MS-B86bl run on V2FeC2 (Cmc21) finished: density of states within about 0.2 eV of the Fermi energy = 0.674 states/eV per atom, spin polarisation near the Fermi level = -7.84 %, largest local magnetic moment (spin contribution) = 1.648 μB
HSE06 hybrid DFT run on L12 TiAl₃ (No. 221) finished: elastic modulus C44 = 80.97 GPa, Poisson's ratio (Voigt–Reuss–Hill average) = 0.227, longitudinal acoustic velocity (polycrystalline average) = 7.933 km s⁻¹, polycrystalline shear wave velocity = 4.717 km s⁻¹, Debye temperature derived from elastic moduli = 623.8 K [experiment: TiAl3 (I4/mmm): Poisson's ratio 0.196 (ultrasonic pulse echo), Debye temperature 681 K (single crystal, 295 K, from elastic constants, ultrasonic velocities)]
AM05 run on WMg₆ (No. 225) finished: density of states within about 0.2 eV of the Fermi energy = 1.071 states/eV per atom
r2SCAN meta-GGA run on AgInOS (No. 14) (remark: doubtful) finished: electron effective mass = 0.41 m₀
r2SCAN meta-GGA run on AlInBi₄Se₈ (No. 10), uniaxial strain ε = +2% along [100] finished: volume = 28 Å^3/atom
PBEsol+D3(BJ) run on Cs₃NaS₄ (No. 71) finished: harmonic mean of the directional hole effective masses = 1.028 m₀
HISS run on Y₂Al₃ (No. 63), fixed Y₂Ga₃ cell finished: density of states within about 0.2 eV of the Fermi energy = 0.453 states/eV per atom
MACE-MPA-0 (machine-learned potential) run on LuGaO₃ (No. 221) finished: formation energy per atom = -2.5 eV/atom